Compound	Symmetry	System	expt.	Theory	Result
Sc<sub>3</sub>InS	Pm-3m	-	-	DFT-PBEsol	electronic density of states near the Fermi level (within about 0.2 eV) 0.526 states/eV per atom; arithmetic mean of the Voigt and Reuss shear moduli 51.12 GPa; modulus of elasticity (Hill average) 127.2 GPa; second-order elastic constant C<sub>11</sub> 210.7 GPa; second-order elastic constant C<sub>12</sub> 18.97 GPa; second-order elastic constant C<sub>44</sub> 32.62 GPa
Co<sub>4</sub>PtAl<sub>5</sub>	P4/mmm	-	-	r²SCAN-L	electronic density of states near the Fermi level (within about 0.2 eV) 0.333 states/eV per atom
Ag<sub>2</sub>InSn	Amm2	-	-	optB88-vdW	electronic density of states near the Fermi level (within about 0.2 eV) 0.326 states/eV per atom; average Fermi velocity 9.742 10⁵ m/s
TiCo<sub>2</sub>In	Fm-3m	with the lattice vectors of HfCo<sub>2</sub>In	-	PBEsol+SOC	electronic density of states near the Fermi level (within about 0.2 eV) 0.491 states/eV per atom; max. atomic spin moment m<sub>s</sub> 0.734 μB; largest orbital moment magnitude on any atom 0.031 μB
CuNb<sub>2</sub>Sb<sub>3</sub>	P-4m2	uniaxial strain ε = -0.75% along [001]	-	TM	electronic density of states near the Fermi level (within about 0.2 eV) 0.570 states/eV per atom; total energy per atom referenced to zero strain 0.518 meV per atom; uniaxial stress (+ tensile, − compressive) -1.629 GPa
Zr4PdAg	I422	-	-	DFT (LDA)	electronic density of states near the Fermi level (within about 0.2 eV) 1.155 states/eV per atom
SrAuCuSi<sub>2</sub>	I-4m2	uniaxial strain ε = +0.8% along [001]	-	MS0	electronic density of states near the Fermi level (within about 0.2 eV) 0.295 states/eV per atom; total energy per atom referenced to zero strain 0.404 meV per atom; uniaxial stress (+ tensile, − compressive) 0.915 GPa
ordered Ta<sub>0.5</sub>Nb<sub>0.5</sub>Co<sub>3</sub>	Fm-3m	under biaxial strain of +3% in the (110) plane	-	DFT-HSE06	electronic density of states near the Fermi level (within about 0.2 eV) 0.382 states/eV per atom; total energy per atom referenced to zero strain 34.54 meV per atom; average of the two in-plane principal stresses (tension taken as positive) 15.24 GPa
BiCuO<sub>4</sub>	Cmmm	-	-	DFT-PBEsol	electronic density of states near the Fermi level (within about 0.2 eV) 0.387 states/eV per atom
Ni2CuAl	I4/mmm	-	-	MS-B86bl	electronic density of states near the Fermi level (within about 0.2 eV) 0.332 states/eV per atom; average Fermi velocity 6.616 10⁵ m/s; energy difference ΔE with respect to the P4/mmm phase 11.72 meV per atom
LaCoAl<sub>5</sub>	P4/mmm	P = 1.5 GPa	-	AM05	electronic density of states near the Fermi level (within about 0.2 eV) 0.274 states/eV per atom
MgZnSi	P-62m	-	-	revTPSS	electronic density of states near the Fermi level (within about 0.2 eV) 0.274 states/eV per atom
B1 HfN	-	-	HfN (Fm-3m): plasma energy = 8.01 eV (film, 295 K, Drude-Lorentz fit to published optical spectra)	DFT-r2SCAN	electronic density of states near the Fermi level (within about 0.2 eV) 0.296 states/eV per atom; average Fermi velocity 11.14 10⁵ m/s; Drude plasma energy ħω_p averaged over directions 9.321 eV; direction-averaged ρλ 6.600 10⁻¹⁶ Ω m²
Ca2Ge4AsP3	Pm	+6.75% shear strain between [010] and [001]	-	rev-vdW-DF2	electronic density of states near the Fermi level (within about 0.2 eV) 0.069 states/eV per atom; total energy per atom referenced to zero strain 17.86 meV per atom; σ<sub>shear</sub> 3.838 GPa
WVSe2Te2	P3m1	-	-	rVV10	electronic density of states near the Fermi level (within about 0.2 eV) 0.212 states/eV per atom; spin polarisation in the vicinity of the Fermi level -64.01 %; arithmetic mean of the Voigt and Reuss shear moduli 24.23 GPa; modulus of elasticity (Hill average) 61.07 GPa; second-order elastic constant C<sub>11</sub> 126.7 GPa; second-order elastic constant C<sub>12</sub> 33.60 GPa
TaCu3	P63/mmc	-	-	DFT-PBEsol	electronic density of states near the Fermi level (within about 0.2 eV) 0.812 states/eV per atom